Simulation summary

- rhombohedral PdZrF6 (R-3): r²SCAN+rVV10 computed band gap 2.53 eV
- monoclinic ordered ZnSnSb0.5P1.5 (C2): r²SCANh computed band gap 1.15 eV
- monoclinic NbIrTe4 (niobium iridium tetratelluride) (P2/m), spin-unpolarized: r²SCAN+rVV10 computed band gap 0.00 eV
- tetragonal MgZrN2 (I4_1/amd): HSE06+D3 computed band gap 1.54 eV
- monoclinic KV3O8 (potassium trivanadate) (P2_1/m): DD-r²SCANH computed band gap 4.34 eV; vs expt.: band gap 1.91 eV (powder, diffuse reflectance)
- monoclinic Pd(NO3)2 (palladium(II) nitrate) (P2_1/c): HSE06 computed band gap 3.54 eV
- tetragonal Cu2BeSiS4 (I-4): HSE06 computed band gap 2.99 eV
- monoclinic Ni5Ir (C2/m): r2SCAN computed band gap 0.00 eV